compound  space group  system  theory  remark  result  measured
Ti4NbW3Cu4  P-1  at 2.5 GPa  HSE12s  -  density of electronic states g(E) within roughly 0.4 eV on either side of the Fermi level 0.519 states/eV per atom  -
HfN  P63/mmc, No. 194  input structure in space group P63/mmc  revTPSS  -  average volume per atom 12 Å³/atom  HfN (Fm-3m): volume 11.53 Å³/atom (diffraction)
CSe2  P42/mnm, No. 136  input structure in space group P42/mnm  r²SCAN+rVV10  -  calculated energy gap 2.7 eV  -
TiMo2Ni  R-3m, No. 166  -  PET-OMat-S (machine-learned potential)  without LO-TO splitting  top zone-centre optical mode 259 cm^-1  -
Co3Ag4Cu  P2/m, No. 10  +1.5% equibiaxial strain in (001)  PBEsol  -  calculated energy gap 0.0 eV  -
TiMn2  Fd-3m, No. 227  parallel spins  r2SCAN  -  net magnetization 0.8 μB/atom  -
BaAu2SnSeO3  P1  -  SevenNet-0 (machine-learned potential)  -  lowest optical phonon frequency at Γ (imaginary shown as negative) 39.95 cm^-1  -
CI3F3Si  C2/m, No. 12  at 1.5 gigapascals  DD-RSH-CAM  -  calculated minimum direct band gap 5.222 eV  -